{"compound": "Ta2Nb3TiC6", "space_group": "P3m1", "method": "HSE06 hybrid DFT", "mean density of states in a window of roughly ±0.4 eV centred on E_F [states/eV per atom]": 0.275}
{"compound": "Rb₂ZnCl₄ (rubidium tetrachlorozincate)", "space_group": "#139", "method": "AM05", "remark": "doubtful", "hole effective mass (harmonic mean over directions) [m₀]": 2.658}
{"compound": "TeSeO6", "space_group": "R-3", "system": "-1.2% uniaxial strain along [0001]", "method": "evGW0@r²SCAN", "calculated E_g^dir [eV]": 3.170}
{"compound": "WC-type tantalum carbide", "method": "HSE06 hybrid DFT", "lowest zone-centre optic mode frequency (negative when imaginary) [cm⁻¹]": 504.6}
{"compound": "Na₆Al₂As₃P", "space_group": "#8", "method": "DFT (PBEsol)", "polycrystalline transverse sound velocity [km/s]": 2.290, "Debye temperature from elastic constants [K]": 264.6}
{"compound": "MgZn3O4", "space_group": "Cmcm", "experiment": "MgZn3O4 (alloy, P63mc): band gap = 3.83 eV (film, optical absorption)", "method": "HLE17", "calculated electronic band gap [eV]": 3.08}
{"compound": "La2Pb2S3OCl2", "space_group": "Pm", "method": "DFT (PBEsol)", "remark": "without LO-TO splitting", "highest phonon wavenumber at q = 0 (without LO–TO splitting) [cm⁻¹]": 429}
{"compound": "CaMgSi (calcium magnesium silicide)", "space_group": "#62", "method": "PET-OMAD-S (machine-learned potential)", "bulk modulus B_0 [GPa]": 50}
{"compound": "SrN₃Cl", "space_group": "#11", "method": "DFT (PBEsol)", "enthalpy of formation [eV/atom]": -0.97}
{"compound": "CuAl₂AsS₂", "space_group": "#119", "method": "DFT (PBEsol)", "atomic volume [Å3/atom]": 19.6}
{"compound": "Ti3TaNb2W3Al3", "space_group": "Imm2", "method": "HSEsol+SOC", "ΔH_mix relative to TiNbWAl (F4̄3m) and TiTaWAl (F4̄3m) [meV per atom]": -0.041}
{"compound": "LaAl", "space_group": "Pm-3m", "system": "on the lattice of YAl", "method": "r2SCAN meta-GGA", "mean density of states in a window of roughly ±0.2 eV centred on E_F [states/eV per atom]": 0.377, "average v_F [10⁵ m/s]": 4.471}
{"compound": "YCd₂SbO₆", "space_group": "#146", "method": "MGGAC", "calculated electronic band gap [eV]": 2.84}
{"compound": "HfSSe", "space_group": "#156", "system": "(0001) in-plane biaxial strain of -1.6%", "method": "HSE06+D3(BJ)", "calculated E_g^dir [eV]": 1.671, "elastic strain energy [meV per atom]": 6.534, "direction-averaged in-plane stress σ_ip (positive for tension) [GPa]": -2.928}
{"compound": "Ac₂Lu₂Te₅S", "space_group": "#8", "system": "-2.4% biaxial strain parallel to (010), zero out-of-plane strain", "method": "PET-MAD-S 1.6 (machine-learned potential)", "remark": "without LO-TO splitting", "highest phonon wavenumber at q = 0 (without LO–TO splitting) [cm⁻¹]": 222}
{"compound": "K2Mg2SbBi", "space_group": "P4mm", "method": "vdW-DF", "enthalpy of formation [eV/atom]": -0.64}